formula, space group, case, measured, method, remark, result
Ni₂Ga₂Al, P-3m1, ε_biax = -0.5% in the (0001) plane, -, PET-OMAD-S (machine-learned potential), -, min. optical phonon freq. at Γ (imag. as negative) 148.0 1/cm
PtTe₃, P4/mmm, -, -, MS-PBEl, -, N(E) within ~0.2 eV of EF 0.468 states/eV per atom
NbSi₄GeC₄, Cm, -, -, DFT-PBEsol, -, min. optical phonon freq. at Γ (imag. as negative) 106.0 1/cm
Cu₃Ni₃Sn₂, Fmmm, -, -, DFT-PBEsol, doubtful: the cell and its end members may not have kept one structure, excess enthalpy over a mechanical mixture of Pm-3m Ni₃Sn and Pm-3m Cu₃Sn -0.996 meV per atom
CGe₇, P3m1, -, -, PET-MAD-S 1.6 (machine-learned potential), -, incompressibility 77 GPa
La₂Pb₂S₃OCl₂, Pm, -, -, DFT-HSE06, -, theoretical band-gap energy 2.3 eV
ZnSnBi₂, I-42d, under uniaxial strain of +1.5% in the [001] direction, -, DFT-r2SCAN, -, average transverse strain -0.530 %
Pt₆Ge₂S, P-62m, -, -, MS2, -, N(E) within ~0.2 eV of EF 0.321 states/eV per atom
hexagonal CdS, -, under uniaxial strain of +1.5% in the [1-100] direction, "unstrained CdS (P63mc): density = 4.82 g/cm³ (300 K); unstrained CdS (wurtzite, P63mc): a = 4.16, c = 6.76 Å (300 K)", DFT-r2SCAN, -, lattice parameter a 4.207 Å; c lattice constant 6.747 Å; volumetric mass density 4.691 g/cm³; avg. NN distance rNN 2.550 Å; minimum first-shell coordination distance d_min of Cd 2.550 Å; longest Cd–neighbour distance in the first coordination sphere 2.555 Å
V₂NiSi₂, Immm, -, -, mBEEF, -, N(E) within ~0.2 eV of EF 0.439 states/eV per atom
Ba₂TaSnO₆, P4/mmm, "+1.5% strain along the [110] axis, no transverse cell relaxation", -, DFT-r2SCAN, -, avg. NN distance rNN 2.220 Å; minimum first-shell coordination distance d_min of Sn 2.092 Å; longest Sn–neighbour distance in the first coordination sphere 2.256 Å
TaMoIr₁₀, C2/m, -, -, DFT-r2SCAN, without LO-TO splitting, highest Γ-point phonon frequency 220 1/cm
InGa₂AlAs₄, Pmm2, ε_biax = +0.8% in the (001) plane, -, PET-OMAD-S (machine-learned potential), without LO-TO splitting, highest Γ-point phonon frequency 355 1/cm
delta′-NbN, P6₃/mmc, "+1.6% strain along the [0001] axis, no transverse cell relaxation", -, SevenNet-l3i5 (machine-learned potential), -, min. optical phonon freq. at Γ (imag. as negative) 157.1 1/cm
YTaAl, P4/nmm, -, -, r²SCAN+SOC, -, cell volume per atom 23 A^3/atom
GePbSi₂C₃Sn, Cm, -, -, PBEsol+D3(BJ), doubtful: it includes the strain energy of another functional's geometry, excess enthalpy over a mechanical mixture of Cm GeSi₃C₃Sn and Cm GePb₃C₃Sn 47.81 meV per atom
InGa₃SbAs₃, Amm2, at a pressure of 1 GPa, -, DFT-PBEsol, -, min. optical phonon freq. at Γ (imag. as negative) 42.68 1/cm
Ti₃Mo₃RhCu, R3, -, -, PET-MAD-S 1.6 (machine-learned potential), -, min. optical phonon freq. at Γ (imag. as negative) 124.5 1/cm
RuPt2Al4, R-3m, +2% uniaxial strain along [0001], -, HSE12s+SOC, -, cell volume per atom 15 A^3/atom
Cs₃AuO, P6₃/mmc, -, -, DFT-HSE06, -, theoretical band-gap energy 2.4 eV
ZrRuAg₂, P4/mmm, -, -, r²SCAN+SOC, -, N(E) within ~0.2 eV of EF 0.141 states/eV per atom
W₃TaRh₂, Fmm2, -, -, DFT-r2SCAN, -, cell volume per atom 16 A^3/atom
YGaAl₃N₅, Imm2, ε_biax = +1.5% in the (100) plane, -, DFT-PBEsol, -, total (electronic + ionic) dielectric constant 11
InPO4, Cmmm, -, "InPO4 (Cmcm): bulk modulus = 97 GPa (powder, synchrotron XRD in a diamond anvil cell)", SevenNet-l3i5 (machine-learned potential), -, incompressibility 193 GPa